Calculated properties

Within DFT-r2SCAN, BaLaPd2Sb2 (P-3m1) is found to have a volume of 27.9 Å^3/atom.
tetragonal BaCdBiF (P4/nmm) was studied in DFT-PBEsol, where its volume equals 25.8 Å^3/atom.
rhombohedral Ga2S2Te (R-3m) was studied in r²SCAN+D3(BJ), where its volume equals 21.5 Å^3/atom.
Within DFT-r2SCAN, Na2AgCl3 (C2/m) is found to have a volume of 21.7 Å^3/atom.
Within DFT-r2SCAN, tetragonal Mg2Sc2Pd3Pt9 (I4/mmm) is found to have a volume of 15.5 Å^3/atom.
Within DFT (LDA), SrRu2Ge2 (I4/mmm) is found to have a volume of 18.4 Å^3/atom.
Si2GeSn (P2/m) was studied in PET-MAD-S 1.6 (machine-learned potential), where its volume equals 24.2 Å^3/atom.
trigonal CsLiTeBr6 (P312) was studied in SevenNet-l3i5+D3(BJ) (machine-learned potential), where its volume equals 38.3 Å^3/atom.
monoclinic NaZn2AlSeS3 (Cm) was studied in DFT-PBEsol, where its volume equals 21.6 Å^3/atom.
monoclinic ordered NbSnTe1.5S1.5Se (Cm) was studied in rev-vdW-DF2, where its volume equals 26.1 Å^3/atom.
perovskite YbCoO3 was studied in MACE-MPA-0+D3(BJ) (machine-learned potential), where its volume equals 9.9 Å^3/atom. Experiment gives YbCoO3 (Pnma) a volume of 10.06 Å³/atom (diffraction).
As9Se4S2 (P-1) was studied in r²SCAN+D3(BJ) (remark: doubtful: the cells may differ in a second way, such as a distortion that only some of them made, so their differences needn't come from the stated change), where its volume equals 21.7 Å^3/atom.
Within EAM (force field), orthorhombic TaCu2Co3Al3 (Amm2) (remark: doubtful: it relaxed to a cell whose proportions differ from the given one's by over 8%) is found to have a volume of 13.9 Å^3/atom.
tetragonal BaSr4Au2O8 (I4/mmm) was studied in DFT-HSE06, where its volume equals 15.6 Å^3/atom.
rhombohedral SrTl2S2 (R-3m) was studied in rev-vdW-DF2, where its volume equals 29.9 Å^3/atom.
Within DFT-r2SCAN, orthorhombic FeIrB (Fdd2) is found to have a volume of 11.7 Å^3/atom.
Within DFT-PBEsol, orthorhombic ordered Cd0.5Zn0.5Se (Pmn21) is found to have a volume of 25.1 Å^3/atom.
Within DFT-r2SCAN, orthorhombic PdPt3Ge2 (Pmc21) is found to have a volume of 15.5 Å^3/atom.
monoclinic Sc6GeTe2S3 (C2) was studied in DFT-PBEsol, where its volume equals 20.1 Å^3/atom.
monoclinic La6PAs5 (C2/m) was studied in DFT-PBEsol, where its volume equals 28.2 Å^3/atom.
monoclinic FePdSb4 (P21/c) was studied in DFT-PBEsol, where its volume equals 21.2 Å^3/atom.
Ti2Se3 (R-3c) was studied in PET-OMAD-S (machine-learned potential), where its volume equals 19.7 Å^3/atom.
Ti3RuZn2 (P4/mmm) was studied in DFT-PBEsol, where its volume equals 14.6 Å^3/atom.
Within DFT-r2SCAN, tetragonal ordered In0.2Ga0.8Sb (I-4) is found to have a volume of 30.0 Å^3/atom.